{"compound": "ZnGaTeCl3", "space_group": "#12", "method": "r²SCAN+rVV10", "static k value": 6.7}
{"compound": "tetragonal sodium alanate", "method": "DFT-HSE06", "static k value": 9.0}
{"compound": "LuBi(PO4)2", "space_group": "P3221", "method": "DFT-r2SCAN", "static k value": 18.0}
{"compound": "CaSiO3", "space_group": "I4/mcm", "method": "DFT-r2SCAN", "static k value": 18.6, "observed": "CaSiO3 (wollastonite, P-1): static permittivity = 6 (at 10 kHz)"}
{"compound": "TaO2(ClO2)", "space_group": "#9", "method": "r²SCAN+rVV10", "static k value": 28.5}
{"compound": "Ruddlesden-Popper Rb3Cd2Cl7", "method": "r²SCAN+rVV10", "static k value": 9.5}
{"compound": "NaV2ReO9", "space_group": "P4/n", "method": "DFT-r2SCAN", "static k value": 17.9}
{"compound": "alpha-NaFeO2-type SrHfN2", "method": "r²SCAN+rVV10", "static k value": 92.5}
{"compound": "rubidium dibromoiodide", "space_group": "#12", "method": "r²SCAN+rVV10", "static k value": 10.3}
{"compound": "2H-silicon carbide", "space_group": "#186", "method": "DFT-r2SCAN", "static k value": 10.0, "observed": "SiC (α, P63mc): static permittivity = 9.7 (298 K, DC)"}
{"compound": "Li2PO2N", "space_group": "#36", "method": "DFT-r2SCAN", "static k value": 6.3}
{"compound": "Li3La3W2O12", "space_group": "P1", "method": "DFT-r2SCAN", "static k value": 28.4}
{"compound": "Tl2CaS2", "space_group": "#164", "method": "DFT-r2SCAN", "static k value": 14.0}
{"compound": "TlNi2Se3", "space_group": "#166", "method": "r²SCAN+rVV10", "static k value": 26.3}
{"compound": "Ga2O3", "space_group": "Cmc21", "method": "r²SCAN+rVV10", "static k value": 7.1, "observed": "Ga2O3 (C2/m): static permittivity = 10 (approximate)"}
{"compound": "zircon-type yttrium orthovanadate", "method": "r²SCAN+rVV10", "static k value": 10.9, "observed": "static permittivity = 9.9 (polycrystal, microwave dielectric measurement)"}
{"compound": "Mg(SeCN)2", "space_group": "#12", "method": "r²SCAN+rVV10", "static k value": 6.0}
{"compound": "lithium trisilicate", "space_group": "#36", "method": "r²SCAN+rVV10", "static k value": 5.0}
{"compound": "HgAl2Te4", "space_group": "#82", "method": "r²SCAN+rVV10", "static k value": 11.9}
{"compound": "Li2CdSiO4", "space_group": "#121", "method": "DFT-r2SCAN", "static k value": 7.4}
{"compound": "Sr3CaF8", "space_group": "Pm-3m", "method": "DFT-r2SCAN", "static k value": 7.0}
{"compound": "LuZrF7", "space_group": "#4", "method": "DFT-r2SCAN", "static k value": 8.0}
{"compound": "Cs3Bi2Cl9", "space_group": "P-3m1", "method": "r²SCAN+rVV10", "static k value": 8.6}
{"compound": "CuAlP4", "space_group": "#78", "method": "DFT-r2SCAN", "static k value": 11.3}
{"compound": "GeOsS", "space_group": "#31", "method": "DFT-r2SCAN", "static k value": 27.5}
{"compound": "zinc cyanamide", "space_group": "#119", "method": "DFT-HSE06", "static k value": 6.6}
{"compound": "LiZr3O5N", "space_group": "#156", "method": "DFT-HSE06", "static k value": 34.1}
{"compound": "magnesium cyanamide", "space_group": "#166", "method": "DFT-r2SCAN", "static k value": 8.1}
{"compound": "Hg(CN)2", "space_group": "#122", "method": "r²SCAN+rVV10", "static k value": 7.9}
{"compound": "β-LiAsSe2", "method": "r²SCAN+rVV10", "static k value": 17.3}
{"compound": "PbSi2O6", "space_group": "C2", "method": "DFT-r2SCAN", "static k value": 7.3}
{"compound": "wurtzite gallium arsenide", "space_group": "#186", "method": "HSE06+D3", "static k value": 11.8, "observed": "GaAs (cubic, F-43m): static permittivity = 12.8 (298 K)"}